Simulation summary

La6FeCl11 (space group C2/m) | r²SCAN+rVV10 | calculated smallest valence-to-conduction band separation at the same k-point 0.40 eV
KBe$_2$P$_3$O$_{10}$ (space group No. 15) | HSE06 hybrid DFT | calculated smallest valence-to-conduction band separation at the same k-point 7.67 eV | calculated band gap with SOC 7.63 eV
thallium lead yttrium bromide (TlPb$_2$YBr$_8$) (space group No. 10) | HSE06 hybrid DFT | calculated smallest valence-to-conduction band separation at the same k-point 3.66 eV | calculated band gap with SOC 2.83 eV | calculated lowest direct energy gap with spin–orbit effects 3.19 eV
Na$_3$ScAs$_2$Se$_6$ (space group No. 12) | r2SCAN meta-GGA | calculated smallest valence-to-conduction band separation at the same k-point 1.98 eV
Bi2Se3 (space group C2/m) | GW (G0W0@r²SCAN) | calculated smallest valence-to-conduction band separation at the same k-point 0.93 eV | renormalisation factor Z at the valence-band maximum 0.74 | quasiparticle renormalization factor Z at the CBM 0.78 | calculated band gap with SOC 0.66 eV | calculated lowest direct energy gap with spin–orbit effects 0.69 eV [experiment: Bi2Se3 (phase not stated): band gap = 0.3 eV (approximate value); Bi2Se3 (quintuple-layer structure, R-3m): band gap = 0.3 eV (ARPES)]
CuSeO$_4$ (space group No. 2) | HSE06 hybrid DFT | calculated smallest valence-to-conduction band separation at the same k-point 4.13 eV
copper vanadium sulfide (Cu$_3$V$_4$S$_8$) (space group No. 8) | HSE06 hybrid DFT | calculated smallest valence-to-conduction band separation at the same k-point 0.68 eV
NiPNO5 (space group Pmn21) | HSE06 hybrid DFT | calculated smallest valence-to-conduction band separation at the same k-point 2.82 eV